Simulation summary

| Compound | Space group | Case | Method | Remark | Result | experiment |
|---|---|---|---|---|---|---|
| rhombohedral CsGeBr3 | - | (11-20)-oriented surface, 16.0 Å film | PBE+D3 | doubtful: it includes the strain energy of another functional's geometry | surface energy 0.19 J/m2 | - |
| CdZn4SSe4 | Imm2 | (100) surface, 4.1 Å film | PBE+D3 | doubtful: it includes the strain energy of another functional's geometry | surface energy 0.50 J/m2 | - |
| GaAl2Sb2As | Imm2, no. 44 | (100)-oriented surface, 4.3 Å film | DFT-PBE | - | ionization potential 5.18 eV | - |
| TiSnS4 | I-4 | neutral Ti-on-Sn antisite, 30-atom cell, from the pure elements | DFT (r2SCAN) | - | formation energy -2.58 eV | - |
| WIr3O8 | Cmmm, no. 65 | V_O^{0} defect (site 3 of 3), 24-atom cell, from the pure elements | DFT-PBE | - | formation energy 3.87 eV | - |
| GaAlN2 | Pmc21 | (010) surface, 16.3 Å film | DFT-PBE | - | electron affinity 3.40 eV | - |
| CdInAlO4 | R3m, no. 160 | - | DFT-PBEsol | - | electron effective mass 0.20 m_e | - |
| rutile-type SiO2 | - | (100)-oriented surface, 12.7 Å film | PBE0@PBE | - | calculated band gap 7.28 eV | bulk SiO2 (P42/mnm): optical gap 8.75 eV (single crystal, 290 K, optical absorption threshold) |
| YNbO4 | P2/c, no. 13 | V_Y^{0} defect, 24-atom cell, from the pure elements | DFT-PBEsol | - | formation energy 14.82 eV | - |
| Ni3Pd | - | film, in (111) orientation,, about 8 Å thick, with Co for the outermost Ni | DFT-PBE | - | work function 5.00 eV | - |
| HfPt2Se6 | P-3m1, no. 164 | O_i^{0} defect, 36-atom cell | PBE+D3(BJ) | - | largest shift of a host atom 1.049 Å | - |
| Fe3C | - | film, in (100) orientation,, about 8 Å thick, with Ru for the outermost Fe | DFT-PBE | - | mean distance to the nearest neighbour 1.962 Å; height between the outermost atoms 6.890 Å; distance from a replaced site to the nearest atom of the rest of the film 1.995 Å | - |
| TaNbN2 | Imm2 | (100) surface, 4.4 Å film | DFT-PBEsol | - | surface energy 3.35 J/m2 | - |
| In2GaAlAs4 | R3m, no. 160 | V_In^{0} defect (site 2 of 2), 32-atom cell | DFT (r2SCAN) | - | mean outward shift of the defect site's first shell of neighbours -0.248 Å; largest shift of a host atom 0.322 Å | - |
| La2AlGaO6 | R-3 | - | DFT (r2SCAN) | - | electron effective mass 1.20 m_e | - |
| SnGeF4 | P21 | sheet, 1 layer | PET-MAD-S 1.6 (machine-learned potential) | doubtful: it includes the strain energy of another functional's geometry | formation energy -2.27 eV/atom | - |
| Li6AgZn | R-3m | - | DFT-PBEsol | - | density of states within about 0.4 eV of the Fermi level 0.417 states/eV per atom | - |
| CoPt2Ni3 | - | film, in (100) orientation,, about 13 Å thick (on the ordered crystal's own axes), with Al for the outermost Pt | DFT-PBE | - | mean distance to the nearest neighbour 2.500 Å; height between the outermost atoms 10.57 Å; distance from a replaced site to the nearest atom of the rest of the film 2.503 Å | - |
| NaAgCl2 | P3m1, no. 156 | Cd_Na defect (site 2 of 3), 16.7% Cd | DFT-PBEsol | doubtful | net spin moment of the cell 0.190 μB; largest spin moment on one atom 0.062 μB | - |
| WRuO4 | Cmmm, no. 65 | (100)-oriented surface, 6.8 Å film | RPBE | doubtful: it includes the strain energy of another functional's geometry | surface energy 0.79 J/m2 | - |
| TaNb3AsP3 | Pmm2 | - | DFT-PBE | - | density of states within about 0.4 eV of the Fermi level 0.244 states/eV per atom | - |
| Ir2Ni | P-3m1, no. 164 | (0001)-oriented surface, 19.2 Å film | PET-OMat-S (machine-learned potential) | - | surface energy 2.01 J/m2 | - |
| Sn2SiGeO8 | P1, no. 1 | - | hybrid DFT (HSE06) | doubtful: it includes the strain energy of another functional's geometry | energy of mixing from SnSiO4 and SnGeO4 in the C2 structure 4.573 meV/atom | - |
| L11 NiCu | R-3m | (10-10) surface, 5.7 Å film | RPBE | - | work function 4.54 eV | - |